Calculated properties

Crystal	Symmetry	System	experiment	Method	Result
IrO2	Pa-3	-	IrO2 (P42/mnm): formation enthalpy -243 kJ/mol (298 K, Barin thermochemical tables)	GGA-PBEsol	formation energy -0.82 eV/atom
Nb2Mo3	I4/mmm, #139	(1 1 0) face, film thickness 9.0 Å	-	r²SCAN	surface energy γ 2.73 J/m²
Sr2LaRuO6	R-3	-	-	GGA-PBEsol	volume 14.5 Å³/atom
ordered In0.75Al0.25As	R3m, #160	point defect As_i⁰, cell size N_atoms = 32	-	GGA-PBE	largest displacement of a host atom 1.357 Å